DFT results

[TPSS] orthorhombic O4TiW (#65): D(E) averaged from about 0.2 eV below to about 0.2 eV above EF = 0.584 states/eV per atom
[RPBE] cubic MoNbV4 (#216) (remark: doubtful): D(E) averaged from about 0.2 eV below to about 0.2 eV above EF = 0.564 states/eV per atom
[optB88-vdW] tetragonal GaSb (gallium(III) antimonide) (#123): D(E) averaged from about 0.2 eV below to about 0.2 eV above EF = 0.558 states/eV per atom
[r2SCAN meta-GGA] monoclinic GeMoSi3Ti3 (#6): D(E) averaged from about 0.2 eV below to about 0.2 eV above EF = 0.576 states/eV per atom
[revPBE] SrCaVO4 (I4mm), -2.4% uniaxial strain along [001], other dimensions held: D(E) averaged from about 0.2 eV below to about 0.2 eV above EF = 0.335 states/eV per atom, degree of spin polarisation around EF = 84.31 %, largest local spin magnetic moment μ_spin = 0.734 Bohr magnetons
[DFT (PBE)] cubic MoRe (#221), 16 GPa: D(E) averaged from about 0.2 eV below to about 0.2 eV above EF = 0.907 states/eV per atom, ⟨vF⟩ = 6.451 10⁵ m/s
[DFT (PBE)] omega-zirconium (#191): D(E) averaged from about 0.2 eV below to about 0.2 eV above EF = 0.971 states/eV per atom, ⟨vF⟩ = 3.173 10⁵ m/s, Hill-averaged shear modulus GH = 44.79 GPa, VRH-averaged elastic modulus E = 116.2 GPa, elastic constant C11 = 164.8 GPa, elastic constant C12 = 72.11 GPa [observed: shear modulus 45.1 GPa (ultrasonic interferometry at 6.9-10.9 GPa), Young's modulus 118.3 GPa (ultrasonic velocities)]
[LAK] rhombohedral C2TiVW (#160), biaxially strained by +2.4% in the (0001) plane: D(E) averaged from about 0.2 eV below to about 0.2 eV above EF = 0.365 states/eV per atom